First-principles data

WMoS2Se2 (C2/m), sheet, 2 layers by HSE06+D3 -> calculated VBM–CBM gap 2.06 eV [experiment: WMoS2Se2 (alloy, P63/mmc): optical gap 1.74 eV (nanostructure, UV-Vis absorbance)]
tetragonal Pt7Si2Zr (I4/mmm) by optPBE-vdW -> calculated VBM–CBM gap 0.00 eV
Rb2NaMnO4 (P21/m), (010) surface, 11.9 Å film by PBEsol -> magnetic moment per atom 0.25 μB per atom
tetragonal SSi2TeZr2 (P4mm) by r²SCAN -> calculated VBM–CBM gap 0.00 eV
hexagonal OZr3 (P6322), Br_O defect, 1 of 6 replaced by PBEsol -> density of electronic states g(E) within roughly 0.4 eV on either side of the Fermi level 0.713 states/eV per atom
AlGa3PSb3, film with its surfaces parallel to the (11-20) planes, around 8 Å in thickness, indices relative to the ordered structure's axes by BEEF-vdW -> EA 4.11 eV
tetragonal Co2CuPt3 (P4/mmm) by SevenNet-l3i5 (machine-learned potential) -> G_H 75.34 GPa, Young's modulus (Voigt–Reuss–Hill average) 200.5 GPa, elastic constant C11 339.6 GPa, elastic constant C12 83.73 GPa, elastic constant C13 167.6 GPa, elastic constant C33 254.8 GPa
monoclinic Ca2Nb2O7 (calcium pyroniobate) (C2/m), (1 1 0) facet, 10.9 Å slab by HSE06 -> EA 2.04 eV
orthorhombic CaMg2S3 (Immm), V_Ca (q = 0) defect, 30-atom simulation cell by r²SCAN -> average outward displacement of the defect's nearest neighbors 0.012 Å, greatest distance moved by any host atom 0.116 Å
MnP-type tungsten monophosphide by PBEsol -> density of electronic states g(E) within roughly 0.2 eV on either side of the Fermi level 0.396 states/eV per atom
SbSeS (Cm) by HSE06+D3 -> cell volume per atom 26.0 Å³ per atom
cubic BiCu4Mg (F-43m), Mn_Cu defect, 1 of 16 replaced by HSE06 (remark: doubtful) -> density of electronic states g(E) within roughly 0.4 eV on either side of the Fermi level 0.294 states/eV per atom